First-principles data

Calculations on Sc3HfN4 [Pm-3m, No. 221] (under uniaxial strain of +3% in the [001] direction) with PBE (remark: without LO-TO splitting) yield a top zone-centre optical mode of 527 cm⁻¹.

In the lab, unstrained MoP (P-6m2) shows a highest zone-centre phonon of 409 cm⁻¹ (single crystal, Raman at room temperature). With CHGNet 0.3.0 (machine-learned potential), we obtain for MoP [P-6m2, No. 187] (-1.5% (0001) biaxial strain) (remark: without LO-TO splitting) a top zone-centre optical mode of 259 cm⁻¹.

Calculations on MoWO6 [P4mm, No. 99] with PBEsol (remark: without LO-TO splitting) yield a top zone-centre optical mode of 1009 cm⁻¹.

With r2SCAN+rVV10, we obtain for romarchite (SnO) (+3.6% (001) biaxial strain) (remark: without LO-TO splitting) a top zone-centre optical mode of 415 cm⁻¹.

Calculations on Ni7Si4 [P-6m2, No. 187] with MACE-MPA-0 (machine-learned potential) (remark: without LO-TO splitting) yield a top zone-centre optical mode of 399 cm⁻¹.

Calculations on Al4PSb3 [Pmm2, No. 25] (-1% (001) biaxial strain) with PBEsol (remark: without LO-TO splitting) yield a top zone-centre optical mode of 398 cm⁻¹.

With PBE+D3(BJ), we obtain for TiCl4 [P2/c, No. 13] (remark: without LO-TO splitting) a top zone-centre optical mode of 442 cm⁻¹.

Calculations on AlInPSb [P3m1, No. 156] with r²SCAN (remark: without LO-TO splitting) yield a top zone-centre optical mode of 409 cm⁻¹.

Calculations on TeSe [P3221] (-0.8% biaxial strain in the (0001) plane) with LDA (remark: without LO-TO splitting) yield a top zone-centre optical mode of 181 cm⁻¹.

Calculations on In4As3P [P-43m, No. 215] with PBE (remark: without LO-TO splitting) yield a top zone-centre optical mode of 279 cm⁻¹.

Calculations on SnF2 [P42/mnm] with PBEsol (remark: without LO-TO splitting) yield a top zone-centre optical mode of 352 cm⁻¹.

Experimentally, CdO (rocksalt, Fm-3m) has a highest zone-centre phonon of 262 cm⁻¹ (infrared measurements). With WC, we obtain for zinc-blende CdO (remark: without LO-TO splitting) a top zone-centre optical mode of 336 cm⁻¹.

With PET-OMAD-S (machine-learned potential), we obtain for SnZnPt2 [F-43m, No. 216] (at p = 4 GPa) (remark: without LO-TO splitting) a top zone-centre optical mode of 172 cm⁻¹.

Calculations on AuSrAs [P63/mmc, No. 194] (-1.5% (10-10) biaxial strain) with PBE (remark: without LO-TO splitting) yield a top zone-centre optical mode of 159 cm⁻¹.

With PBEsol, we obtain for CsCl-type AlRu (remark: without LO-TO splitting) a top zone-centre optical mode of 323 cm⁻¹.

Calculations on SnGe7SSe7 [Pm] with rVV10 (remark: without LO-TO splitting) yield a top zone-centre optical mode of 280 cm⁻¹.

Calculations on AuAgSe [P63/mmc, No. 194] with PET-MAD-S 1.6 (machine-learned potential) (remark: doubtful: it relaxed to a cell whose proportions differ from the given one's by over 8%; without LO-TO splitting) yield a top zone-centre optical mode of 116 cm⁻¹.

With revPBE, we obtain for a freestanding sheet of TaTe2 (remark: without LO-TO splitting) a top zone-centre optical mode of 212 cm⁻¹.

With LDA, we obtain for a freestanding sheet of MoSeTe (in-plane strain: +1.2%, biaxial) (remark: without LO-TO splitting) a top zone-centre optical mode of 321 cm⁻¹.

In the lab, TaYO4 (M fergusonite (monoclinic)) shows a highest zone-centre phonon of 825 cm⁻¹ (Raman-active modes only, Raman spectroscopy). With PBEsol, we obtain for scheelite-type TaYO4 (remark: without LO-TO splitting) a top zone-centre optical mode of 800 cm⁻¹.

Calculations on a freestanding sheet of WSeTe with r²SCAN (remark: without LO-TO splitting) yield a top zone-centre optical mode of 282 cm⁻¹.

Experimentally, unstrained SnS2 (P-3m1) has a highest zone-centre phonon of 339 cm⁻¹ (single crystal, room-temperature far-infrared reflectivity). With r²SCAN, we obtain for SnS2 [Fd-3m, No. 227] (under uniaxial strain of +2% in the [110] direction) (remark: without LO-TO splitting) a top zone-centre optical mode of 320 cm⁻¹.

With Tersoff (force field), we obtain for Ge3Si [P-4m2] (+1.5% shear strain between [100] and [001]) (remark: without LO-TO splitting) a top zone-centre optical mode of 435 cm⁻¹.

Calculations on Al2Co [P-3m1, No. 164] with r²SCAN (remark: without LO-TO splitting) yield a top zone-centre optical mode of 350 cm⁻¹.